{"formula": "K2SiO3", "sg": "P21/c", "xc": "RPBE", "remark": "it relaxed far from the starting structure", "cell volume per atom [Å³/atom]": 18.9, "experimental value": "volume 16.80 Å³/atom (diffraction)"}
{"formula": "Na2CdGe2Se6", "sg": "Cc", "xc": "r2SCANh", "ΔEf [eV atom⁻¹]": -0.75}
{"formula": "LaAu", "sg": "Pnma", "xc": "GGA-PBEsol", "a-axis length [Å]": 7.512, "cell length b [Å]": 4.798, "lattice parameter c [Å]": 5.881, "experimental value": "a = 7.605 Å (single crystal, 295 K, single-crystal X-ray diffraction, on the paper's own axes)"}
{"formula": "CsSnI3", "sg": "Pnma", "case": "on the r2SCAN+rVV10 structure", "xc": "HSE06", "remark": "it relaxed far from the starting structure", "computed band-gap energy [eV]": 1.08}
{"formula": "ILi", "sg": "Fm-3m", "xc": "r2SCAN+rVV10, at 300 K with vibrations", "cell volume per atom [Å³/atom]": 27.8, "experimental value": "volume 27.00 Å³/atom (diffraction)"}
{"formula": "Ti3SiC2", "sg": "P63/mmc", "xc": "GGA-PBE", "ΔEf [eV atom⁻¹]": -0.84}
{"formula": "orthorhombic GeS2", "sg": "Fdd2", "xc": "B3LYP", "remark": "it relaxed far from the starting structure", "computed band-gap energy [eV]": 3.54, "experimental value": "GeS2 (phase not stated): band gap 3.4 eV"}
{"formula": "AgI2O8V", "sg": "Pccn", "case": "on the r2SCAN structure", "xc": "G0W0@r2SCAN, plus r2SCAN's shift by spin-orbit coupling", "computed band-gap energy [eV]": 3.03}